DFT results

DFT-PBEsol gives thortveitite-type In2Ge2O7 [C2/m] (-2.4% uniaxial strain along [001]) an average volume per atom of 12.9 Å³ per atom. In experiments on unstrained In2Ge2O7 (C2/m), the volume is 12.73 Å³/atom (300 K, diffraction). MACE-MPA-0+D3(BJ) (machine-learned potential) predicts that InAlSb2 [P-4m2] (at 4 GPa) has an average volume per atom of 29.6 Å³ per atom.